Compound & Symmetry & Case & Method & Remark & Volume [Å³ per atom] & measured \\
\hline
TaGa3 & I4/mmm & - & DFT-PBEsol & - & 15.6 & volume = 16.05 Å³/atom (diffraction) \\
NiCo2Rh & No. 156 & - & MACE-MPA-0 (machine-learned potential) & - & 12.0 & - \\
BiSc2N3 & Immm & - & DFT-PBE & - & 13.4 & - \\
Al2InSc3N6 & No. 8 & -0.75% (001) biaxial strain & SevenNet-l3i5 (machine-learned potential) & - & 10.7 & - \\
K3Mn2FeO6 & P-1 & - & PBE+U & - & 16.6 & - \\
MoW & No. 65 & -2% (010) biaxial strain & DFT-PBE & - & 15.6 & - \\
hafnium zirconate & No. 115 & - & DFT-r2SCAN & - & 11.1 & - \\
Al3Ta3C5 & No. 194 & at 20 GPa & MACE-MPA-0 (machine-learned potential) & - & 10.5 & - \\
CuRb4PBr3 & No. 187 & - & MACE-MPA-0 (machine-learned potential) & - & 42.4 & - \\
Ti2CaS4 & No. 12 & - & GFN1-xTB (tight binding) & doubtful: it relaxed to a cell whose proportions differ from the given one's by over 8% & 16.3 & - \\
MoSeTe & P-6m2 & -1% biaxial strain in the (0001) plane & PET-OMat-S+D3(BJ) (machine-learned potential) & - & 21.5 & - \\
dibismuth tritelluride & No. 166 & - & PBE+D3(BJ) & - & 33.4 & volume = 33.87 Å³/atom (diffraction) \\
Ga5P2As2Sb & Cm & - & PET-OMAD-S+D3(BJ) (machine-learned potential) & - & 21.9 & - \\
GeSi5 & No. 12 & - & Tersoff (force field) & - & 20.4 & - \\
GaInSc2O6 & No. 187 & at 1.5 GPa & DFT-PBEsol & - & 11.8 & - \\
CaLa2Te4 & I-42d & - & DFT-PBEsol & - & 30.7 & - \\